Formula & Symmetry & System & Theory & Remark & Heat of formation [eV/atom] & lab value \\
\hline
Ge$_2$SbScTe$_5$ & P3m1, no. 156 & - & SCAN & doubtful: it includes the strain energy of another functional's geometry & -0.41 & - \\
ZnCdS2O8 & Amm2 & - & PBEsol+D3(BJ) & - & -1.40 & - \\
beryllium selenate (BeSeO$_4$) & I$\bar{4}$, no. 82 & - & rSCAN & doubtful: it includes the strain energy of another functional's geometry & -1.41 & BeSeO4 (phase not stated): formation enthalpy = -884.6 kJ/mol (single crystal, 298.15 K, solution calorimetry) \\
magnesium silicon nitride (MgSiN$_2$) & R3m, no. 160 & - & PBE & - & -0.82 & - \\
PdNi3 & Fm-3m & - & SCAN & doubtful: it includes the strain energy of another functional's geometry & 0.14 & - \\
Ga$_7$InPAs$_7$ & Cm, no. 8 & - & PBE & - & -0.32 & - \\
VSSe & - & 2D sheet & r²SCAN & doubtful: it includes the strain energy of another functional's geometry & -0.93 & - \\
Nb$_3$Zr$_2$C$_2$N$_3$ & R3m, no. 160 & - & r²SCAN & - & -1.30 & - \\
ferroelectric LN & - & - & PBEsol & doubtful: it includes the strain energy of another functional's geometry & -2.70 & formation enthalpy = -2.782 eV/atom (rhombohedral, powder, 298 K, oxide melt solution calorimetry with thermochemical cycle) \\
Ta$_3$HfSi$_4$ & Pmmm, no. 47 & - & r²SCAN & - & -0.28 & - \\
Co$_2$Rb$_3$CsO$_4$ & P$\bar{1}$, no. 2 & - & PBE+U & - & -1.40 & - \\
Al$_6$Sn & C2/m, no. 12 & - & PBEsol & - & 0.07 & - \\
Mn$_{12}$Dy$_2$P$_7$ & P$\bar{6}$, no. 174 & - & PBE & - & -0.71 & - \\
Sn$_3$SrBa$_2$O$_9$ & P4/mmm, no. 123 & - & PW91 & - & -2.22 & - \\
LiTiO3 & P4mm & - & PBE & - & -2.21 & - \\
Bi$_8$Te$_9$ & R$\bar{3}$m, no. 166 & - & PBE+D3(BJ) & - & -0.21 & formation enthalpy = -286.9 kJ/mol (powder, 298 K, EMF of concentration cells) \\
NiCoHfSi$_2$ & F222, no. 22 & F222 order & SevenNet-0 (machine-learned potential) & - & -0.79 & - \\
Zr$_2$HfSiO$_8$ & Pm, no. 6 & - & r²SCAN & - & -3.38 & - \\
Zn$_2$CdS$_2$Te & Imm2, no. 44 & - & PBE & - & -0.59 & - \\
Zr$_2$TaBa$_3$O$_9$ & P4/mmm, no. 123 & - & LAK & doubtful: it includes the strain energy of another functional's geometry & -3.47 & - \\
RbAgCl2 & P4/mmm & - & PBEsol & - & -1.04 & - \\
Ta$_2$ScRb$_2$O$_8$ & P4/mmm, no. 123 & - & r²SCAN & doubtful: it includes the strain energy of another functional's geometry & -2.55 & - \\
BiHg$_2$I & P3m1, no. 156 & - & SevenNet-0 (machine-learned potential) & - & -0.07 & - \\
Ge$_7$C & C2/m, no. 12 & - & PBEsol & - & 0.28 & - \\